First-principles data

## Cs2PbSnI6 (P4/mmm, tetragonal)
PBEsol results
hole effective mass (harmonic mean over directions): 0.088 m_0

## SrCaFe2O6 (P4/mmm, tetragonal), (100) biaxial strain, ε = -3%
PBE results
length of lattice vector c: 7.397 angstrom
crystallographic density D_x: 5.194 g/cm3
average nearest-neighbor distance ⟨d_NN⟩: 2.021 angstrom
shortest Ca nearest-neighbour distance: 2.570 angstrom
maximum distance from Ca to its first-shell neighbors: 2.694 angstrom
out-of-plane strain ε_⊥ for the (100) orientation: 2.423 %

## sodium metasilicate (Cmc2_1, orthorhombic), (010) biaxial strain, ε = -1.2%
PBEsol+D3 results
volume per atom: 12 Å^3/atom
measured: unstrained Na2SiO3 (Cmc21): volume 12.58 Å³/atom (diffraction)

## lanthanum arsenide (F-43m, cubic)
r²SCAN results
theoretical E_g: 1.7 eV